Compound, Symmetry, Method, Result, experiment
TlBiS₂, "R-3m, no. 166", r2SCAN-L, lattice constant a 4.128 Å; lattice constant c 22.380 Å, "a = 4.1, c = 21.9 Å (x-ray diffraction)"
antifluorite Na2Se, Fm-3m, r2SCAN, lattice constant a 6.799 Å, "a = 6.81 Å (fluorite, X-ray diffraction)"
YNiAl, P-62m, BLYP, lattice constant a 7.142 Å; lattice constant c 3.861 Å, "a = 7.036, c = 3.839 Å (polycrystal, powder X-ray diffraction)"
CsCl-type RuGa, -, HSE06+D3, lattice constant a 2.957 Å, a = 3.01 Å (CsCl type)